monoclinic tetrathiafulvalene (C₆H₄S₄)
functional: PET-MAD-S 1.6+D3(BJ) (machine-learned potential)
volume: 13.2 Å³/atom
lab value: volume = 14.38 Å³/atom (290 K, diffraction)

B3 beryllium selenide, (111) in-plane biaxial strain of -1%
functional: TASK
theoretical band gap: 3.83 eV
lab value: unstrained BeSe (adamantine, F-43m): band gap = 4.3 eV (300 K)

Si5GeP8 (Cc)
functional: DFT-PBEsol
density: 2.716 g/cm³
mean distance to the nearest neighbour: 2.249 Å
lattice constant a: 9.623 Å
lattice constant b: 16.74 Å
lattice constant c: 6.998 Å
β of the conventional cell: 90.62 °

thortveitite-type In2Ge2O7 (C2/m), +1.5% shear strain between [001] and [010]
functional: hybrid DFT (HSE06)
mean electron effective mass: 0.28 m_e

antiperovskite Mn4N (Pm-3m)
functional: DFT (r2SCAN)
lattice constant a: 3.984 Å
density: 6.140 g/cm³
mean distance to the nearest neighbour: 2.157 Å
lab value: a = 3.872 Å (295 K), density = 6.789 g/cm³ (X-ray density)

Ga₂Ir₄VMg (P4/mmm)
functional: MACE-MPA-0 (machine-learned potential)
remark: without LO-TO splitting
highest zone-center phonon frequency: 335 cm-1

PtF4 (I41md), -0.75% uniaxial strain along [110]
functional: DFT-PBEsol
energy relative to the unstrained cell: -0.612 meV/atom
uniaxial stress, positive in tension: 0.170 GPa

SC16 GaAs (Pa-3)
functional: GFN1-xTB (tight binding)
volume: 22.1 Å³/atom
lab value: GaAs (F-43m): volume = 22.59 Å³/atom (diffraction)

GaHgCl₄ (P1̄), uniaxially strained by -1.2% along [100]
functional: DD-PBE0
theoretical band gap: 5.03 eV

Tl4SnSe8 (R3m), -2.25% uniaxial strain along [0001], other dimensions held
functional: DFT-PBEsol
energy relative to the unstrained cell: 2.775 meV/atom
uniaxial stress, positive in tension: -1.355 GPa

Co₂RhCdC (P4/mmm)
functional: PBEsol+DMFT
largest lasting moment of a d shell in the paramagnet: 0.605 μB
largest instantaneous moment of a d shell: 1.499 μB
mass enhancement of the quasiparticles: 2.399

Li6TeO6 (R-3)
functional: DFT-PBEsol
mean distance from the Te site to its 6 nearest neighbours: 1.952 Å